DFT results

Within LAK, BiCdAsO5 (space group P-1) is found to have a reciprocal of the direction-averaged inverse hole effective mass of 2.411 m₀. Within DFT (LDA), a two-dimensional crystal of ZnCaAsCl (space group R-3m) (N = 2 layers) is found to have a reciprocal of the direction-averaged inverse hole effective mass of 0.220 m₀. OsMo2Te4 (space group P-1) was studied in PBEsol+U, where its reciprocal of the direction-averaged inverse hole effective mass equals 0.485 m₀. Within hybrid DFT (HSE06), TiSi3O8 (space group P3m1) is found to have a reciprocal of the direction-averaged inverse hole effective mass of 1.422 m₀. Within r²SCAN+rVV10, ScK3F6 (space group C2/m) (remark: doubtful) is found to have a reciprocal of the direction-averaged inverse hole effective mass of 6.549 m₀. Na2HOBr (space group P21/m) was studied in HLE16 (remark: doubtful), where its reciprocal of the direction-averaged inverse hole effective mass equals 1.522 m₀. Within DFT-PBEsol, RuLi2Na3O4 (space group C2) (remark: doubtful) is found to have a reciprocal of the direction-averaged inverse hole effective mass of 2.442 m₀. Ni2Ca5Sr3S12 (space group R32) was studied in hybrid DFT (HSE06), where its reciprocal of the direction-averaged inverse hole effective mass equals 0.617 m₀ and its mixing energy relative to Ca4NiS6 and Sr4NiS6 in the R-3c structure equals -1.382 meV atom⁻¹. MoKCs2BrCl5 (space group I4mm) was studied in hybrid DFT (HSE06) (remark: doubtful), where its reciprocal of the direction-averaged inverse hole effective mass equals 3.436 m₀. Within DFT (r2SCAN), a two-dimensional crystal of ScSeCl (space group Pmmn) (number of layers: 1) is found to have a reciprocal of the direction-averaged inverse hole effective mass of 0.368 m₀. SnGe2Si5 (space group I-42m) was studied in optB88-vdW, where its reciprocal of the direction-averaged inverse hole effective mass equals 0.135 m₀ and its median ħω of optical transitions equals 3.318 eV. Within r²SCAN+D3(BJ), In4Sb4SeS3 (space group Cm) is found to have a reciprocal of the direction-averaged inverse hole effective mass of 0.926 m₀ and a mixing energy relative to InSbSe and InSbS in the Pm structure of -1.169 meV atom⁻¹. Within r²SCAN+D3(BJ), LaBrI2 (space group Cmcm) is found to have a reciprocal of the direction-averaged inverse hole effective mass of 0.735 m₀. GaInS2 (space group C2/c) was studied in r²SCAN+SOC, where its reciprocal of the direction-averaged inverse hole effective mass equals 0.637 m₀. cadmium(II) chloride (space group Fdd2) was studied in optPBE-vdW, where its reciprocal of the direction-averaged inverse hole effective mass equals 1.264 m₀. Within PBEsol+D3(BJ), Rb2HOCl (space group P21/m) (remark: doubtful) is found to have a reciprocal of the direction-averaged inverse hole effective mass of 9.289 m₀. Within DFT (r2SCAN), NiZn2MgO4 (space group Cmmm) is found to have a reciprocal of the direction-averaged inverse hole effective mass of 1.082 m₀, a Hill-averaged shear modulus GH of 95.09 GPa, an E_Hill of 244.7 GPa, a largest local magnetic moment (spin contribution) of 1.682 μ_B, a mixing energy relative to Mg3NiO4 and Zn3NiO4 in the Cmmm structure of 2.022 meV atom⁻¹ and a polycrystalline Poisson's ratio ν (Hill average) of 0.287. Cd3ZnSi4As8 (space group C2) was studied in DFT-PBEsol, where its reciprocal of the direction-averaged inverse hole effective mass equals 0.122 m₀ and its mixing energy relative to ZnSiAs2 and CdSiAs2 in the I-42d structure equals 7.886 meV atom⁻¹. Within HSEsol, ZnCd2MgTe4 (space group Cm) is found to have a reciprocal of the direction-averaged inverse hole effective mass of 0.289 m₀. BiLuO4 (space group C2/c) was studied in PBEsol+D3(BJ), where its reciprocal of the direction-averaged inverse hole effective mass equals 2.895 m₀. Within DFT (r2SCAN), InAlGa3Sb5 (space group Cm) is found to have a reciprocal of the direction-averaged inverse hole effective mass of 0.081 m₀, a median ħω of optical transitions of 3.355 eV and a mixing energy relative to InAl4Sb5 and InGa4Sb5 in the Imm2 structure of 2.445 meV atom⁻¹. Within TPSS, BiSb7S12 (space group Pm) is found to have a reciprocal of the direction-averaged inverse hole effective mass of 0.967 m₀. Within r²SCAN+D3(BJ), Mo2SSe2Te (space group Cm) is found to have a reciprocal of the direction-averaged inverse hole effective mass of 1.062 m₀. Within DFT-PBEsol, scheelite-type strontium molybdate (space group I41/a) is found to have a reciprocal of the direction-averaged inverse hole effective mass of 2.483 m₀, a Hill-averaged shear modulus GH of 33.95 GPa, an E_Hill of 88.03 GPa, an elastic stiffness c11 of 120.2 GPa, an elastic stiffness c12 of 61.37 GPa and an elastic stiffness c13 of 46.42 GPa. In experiments on it, the shear modulus is 33.4 GPa (Hill average from single-crystal elastic constants, ultrasonic pulse), the Young's modulus is 87 GPa, the C11 is 119 GPa (tetragonal, single crystal, 298 K), the C12 is 62 GPa (ultrasound velocities) and the C13 is 48 GPa (ultrasound velocities). Al5P3As2 (space group Cm) was studied in mBEEF, where its reciprocal of the direction-averaged inverse hole effective mass equals 0.373 m₀. SrHN (space group Cmcm) was studied in optB88-vdW, where its reciprocal of the direction-averaged inverse hole effective mass equals 0.547 m₀. Within DFT (r2SCAN), Ba3NF3 (space group P21/m) is found to have a reciprocal of the direction-averaged inverse hole effective mass of 3.060 m₀. A two-dimensional crystal of α-zirconium nitride chloride (space group Pmmn) (number of layers: 1) was studied in TM, where its reciprocal of the direction-averaged inverse hole effective mass equals 0.470 m₀. FrAsSe3 (space group P21) was studied in DFT (r2SCAN), where its reciprocal of the direction-averaged inverse hole effective mass equals 1.990 m₀. InAl5P2BiAs3 (space group P1) was studied in DFT (r2SCAN) (remark: doubtful), where its reciprocal of the direction-averaged inverse hole effective mass equals 0.244 m₀. InGa5Al2As8 (space group C2) was studied in hybrid DFT (HSE06), where its reciprocal of the direction-averaged inverse hole effective mass equals 0.163 m₀ and its mixing energy relative to In3AlAs4 and Ga3AlAs4 in the I-42m structure equals 7.283 meV atom⁻¹. ZnNaRbS2 (space group C2/c) was studied in DFT-PBEsol, where its reciprocal of the direction-averaged inverse hole effective mass equals 0.881 m₀.